DFT results

Task: estimate the DFT-r2SCAN result for a (100)-oriented surface of Au$_{4}$NI (#119) (10.8 Å film).
Answer: work function φ 4.31 eV

Q: What does DFT-PBEsol give for a (100)-oriented film of Fe$_{2}$Ni$_{3}$ (about 7 Å thick ({211} on the underlying cubic axes), with Pd for the outermost Fe)?
A: The work function φ is 4.82 eV.

Experiment gives TiN (Fm-3m) a work function of 4.7 eV.
Task: estimate the DFT-PBEsol result for a (001)-oriented surface of TiN (16.8 Å film).
Answer: work function φ 2.96 eV

Task: estimate the DFT-PBE result for a (110)-oriented surface of NbFeZn$_{2}$ (#123) (7.7 Å film).
Answer: work function φ 4.19 eV

Task: estimate the DFT-PBEsol result for a (001)-oriented surface of Ti$_{2}$NbN$_{3}$ (#139) (12.9 Å film).
Answer: work function φ 3.19 eV

Task: estimate the DFT (LDA) result for a (10-10) film of Pd (about 9 Å thick, with Co for the outermost Pd).
Answer: work function φ 5.25 eV

Q: What does DFT-PBE give for a (100)-oriented surface of Hf$_{2}$Ni$_{2}$Al (#127) (3.5 Å film)?
A: The work function φ is 3.70 eV.

Q: What does rev-vdW-DF2 give for a (11$\bar{2}$0)-oriented surface of Si$_{2}$CGe (#156) (5.2 Å film)?
A: The work function φ is 5.29 eV.

Task: estimate the vdW-DF2 result for a freestanding sheet of PdTa$_{2}$S$_{3}$Se$_{3}$ (#8) (2 layers) (remark: doubtful).
Answer: work function φ 5.70 eV

Q: What does DFT-PBEsol give for the (110) surface of Al2Ru (Fm-3m) (4.1 Å film)?
A: The work function φ is 4.34 eV.

Measurements on the (111) surface of Ag (Fm-3m) find a work function of 4.46 eV ((111) face).
Q: What does DFT (LDA) give for the (111) surface of Ag (Fm-3m) (7.2 Å film)?
A: The work function φ is 4.85 eV.

Task: estimate the DFT (LDA) result for a sheet of ZrTaSnSe5S.
Answer: work function φ 5.57 eV

Q: What does DFT-PBEsol give for a (010)-oriented surface of InGa$_{2}$PSb$_{2}$ (#44) (6.4 Å film)?
A: The work function φ is 4.57 eV.

Q: What does DFT-PBEsol give for a (010)-oriented surface of Zr$_{2}$NbCN$_{2}$ (#44) (6.8 Å film)?
A: The work function φ is 2.87 eV.

Task: estimate the DFT-PBE result for the (11-20) surface of delta-AuSn (P63/mmc) (4.3 Å film).
Answer: work function φ 3.88 eV

Q: What does DFT-PBE give for the neutral S vacancy (site 4 of 5) in a sheet of Hf$_{3}$S$_{5}$Te (27-atom cell) (remark: doubtful)?
A: The work function φ is 4.64 eV.